Compound, Symmetry, System, Theory, Remark, Result, expt.
Ga3PAs2, Cc, "(010) plane strained biaxially by +2.25%, remaining dimensions unchanged", r2SCAN, -, harmonic average of the effective mass of holes over crystal directions 0.139 m₀; strain energy per atom 12.17 meV atom⁻¹; avg. in-plane stress (+ = tension) 3.905 GPa, -
NaAu, Fd-3m, -, PBE, -, atomic volume 20.5 Å^3/atom, -
InAlPAs, Pmm2, "(001) biaxial strain, ε = -0.75%", PBEsol, -, computed minimum direct band gap 1.040 eV, -
thortveitite-type In2Si2O7, -, "(001) biaxial strain, ε = +1%", PBEsol, -, longest Si–neighbour distance in the first coordination sphere 1.647 angstrom; out-of-plane strain normal to (001) -1.102 %, -
HfSi2N4, R3m, -1% biaxial strain in the (11-20) plane, MACE-MPA-0 (machine-learned potential), -, strain energy per atom 1.733 meV atom⁻¹; avg. in-plane stress (+ = tension) -2.686 GPa, -
cubic Ag2O, -, sheared by +2.4% between the [001] and [110] axes, PBEsol, without LO-TO splitting, top zone-centre optical mode 566 1/cm, "unstrained Ag2O (Pn-3m): highest zone-centre phonon = 540 cm⁻¹ (powder, 300 K, far-infrared absorption)"
Pb2MgMoO6, Fm-3m, -, HSE06@PBE, -, computed E_gap 3.45 eV, -
matlockite PbFCl, -, -, LDA, -, atomic volume 19.3 Å^3/atom, volume = 20.40 Å³/atom (diffraction)
BiSb3Se3Te3, -, "sheet, +1% uniaxial strain in its plane, at right angles to a shortest lattice vector", r2SCAN, doubtful, ionization energy 5.66 eV, -
WSSe, -, "sheet, +1.2% biaxial strain in its plane", PBEsol, -, computed minimum direct band gap 1.669 eV, -
Cd3Se2Te, Imm2, -, PBEsol, -, formation energy from the elements -0.49 eV/atom, -
VPtS2Se2, P-3m1, -, vdW-DF-cx, -, computed E_gap 0.00 eV, -
2H-SiC, P63mc, -, MS2, -, computed E_gap 2.61 eV, band gap = 3.2 eV (2H)
In3GaSbAs3, R3m, +1% biaxial strain in the (0001) plane, LDA, -, computed E_gap 0.00 eV, -
GaYO3, P3m1, -, MACE-MPA-0+D3(BJ) (machine-learned potential), -, formation energy from the elements -2.75 eV/atom, -
rutile WO2, P42/mnm, -, vdW-DF, -, atomic volume 11.6 Å^3/atom, WO2 (P21/c): volume = 11.09 Å³/atom (diffraction)
ZnIn2SiO6, R-3, -, PBE, -, effective mass of electrons 0.21 m₀, -
TiSi2C3, I-4m2, -, PET-OMat-S (machine-learned potential), without LO-TO splitting, top zone-centre optical mode 792 1/cm, -
Fe9Ga2Al, I4/mmm, -, PBE, -, atomic volume 12.1 Å^3/atom, -
WGeSi, C2/m, "(010) biaxial strain, ε = +2.4%", PBEsol, -, atomic volume 14.7 Å^3/atom, -
InGaPAs, Cm, "(001) biaxial strain, ε = -3%", PBE, -, cell parameter a 13.31 angstrom; cell parameter along the b axis 4.003 angstrom; lattice parameter c 7.309 angstrom; ρ 5.007 g/cm^3; mean distance to the closest neighbouring atom 2.439 angstrom; shortest bond length from In to its first coordination sphere 2.534 angstrom, -
SiGe, P2/c, "(001) biaxial strain, ε = +3%", PET-MAD-S 1.6 (machine-learned potential), -, atomic volume 17.6 Å^3/atom, -
zinc blende AlSb, -, "(111) biaxial strain, ε = +1.5%", MACE-MPA-0 (machine-learned potential), -, atomic volume 30.5 Å^3/atom, unstrained AlSb (F-43m): volume = 28.86 Å³/atom (diffraction)
VWSSe3, P3m1, -, PBE+D3(BJ), -, cell parameter a 3.247 angstrom; lattice parameter c 12.41 angstrom; ρ 7.384 g/cm^3; mean distance to the closest neighbouring atom 2.464 angstrom; shortest bond length from S to its first coordination sphere 2.417 angstrom; longest S–neighbour distance in the first coordination sphere 2.417 angstrom, -
TiMo3N4, P-3m1, "+2% biaxial strain in the (0001) plane, other dimensions held", SevenNet-l3i5 (machine-learned potential), -, strain energy per atom 15.52 meV atom⁻¹; avg. in-plane stress (+ = tension) 12.30 GPa, -
Mn3IrN, P-4m2, "under uniaxial strain of -2.4% in the [100] direction, other dimensions fixed", PBE, -, mean distance to the closest neighbouring atom 2.052 angstrom; shortest bond length from Mn to its first coordination sphere 1.891 angstrom; longest Mn–neighbour distance in the first coordination sphere 1.935 angstrom, -
LiCoF4, P21/c, uniaxial strain ε = -1% along [010], SevenNet-l3i5 (machine-learned potential), -, atomic volume 11.3 Å^3/atom, unstrained LiCoF4 (P21/c): volume = 10.61 Å³/atom (diffraction)
Sc2ZnSnO6, P-6m2, -, MACE-MPA-0 (machine-learned potential), -, atomic volume 12.5 Å^3/atom, -
GeBiSbTe4, -, "2D form, under an in-plane biaxial strain of +0.5%", SevenNet-l3i5 (machine-learned potential), -, "strain energy per atom 0.287 meV atom⁻¹; average in-plane stress σ2D (+ tensile, − compressive) 0.398 N/m", -
Hf3SnO8, Pmm2, -, PBE, doubtful, harmonic average of the effective mass of holes over crystal directions 1.450 m₀, -
V3B4, Immm, "(001) biaxial strain, ε = +0.8%", optB88-vdW, -, DOS within ~0.2 eV of EF 0.438 states/eV per atom; strain energy per atom 2.089 meV atom⁻¹; avg. in-plane stress (+ = tension) 4.980 GPa, -
FeCo2NiB2, Cm, "(010) biaxial strain, ε = +2%", WC, -, net magnetic moment μ 0.66 μ_B/atom, -